| Formula | Space group | Case | Functional | Remark | Result | measured |
|---|---|---|---|---|---|---|
| Sc-Co-Ag compound Sc₃CoAg₂ | Cmmm | - | PET-OMat-S (machine-learned potential) | - | shear modulus (Hill average) 30.46 GPa; Young's modulus (Hill average) 81.64 GPa; Poisson's ratio (Hill average) 0.340; longitudinal speed of sound in a polycrystal 4.546 km/s; transverse speed of sound in a polycrystal 2.239 km/s; elastic Debye temperature 282.2 K | - |
| Hg2Zn3Se5 | R3m | - | Stillinger-Weber (force field) | - | volume 24.8 Å³ per atom | - |
| AgNiO₂ (silver nickel oxide) | C2/c | - | CHGNet 0.3.0 (machine-learned potential) | - | volume 12.0 Å³ per atom | AgNiO2 (R-3m): volume 11.45 Å³/atom (diffraction) |
| Ta-Cu-Al compound TaCu₄Al₃ | P4/mmm | - | PET-OMat-S (machine-learned potential) | - | bulk modulus 137 GPa | - |
| W | Im-3m | - | LDA+SOC | - | density of states within about 0.2 eV of the Fermi level 0.429 states/eV per atom; mean Fermi velocity 7.892 10⁵ m/s | - |
| Zr4In2AlGa | Cmmm | -1% biaxial strain in the (001) plane | optB88-vdW | doubtful: the average over energy may be far from the value at the Fermi level itself, and can even change the other way | density of states within about 0.4 eV of the Fermi level 0.679 states/eV per atom | - |
| VCl₃ (vanadium chloride) | C2/c | at 2 GPa | rev-vdW-DF2 | - | magnetic moment 0.50 μB per atom | - |
| Na₂AgCuTe₂ (sodium silver copper telluride) | P6̄m2 | - | DFT-HSE06 | - | calculated smallest direct gap 1.153 eV; hole mass (harmonic mean over directions) 0.203 m_e | - |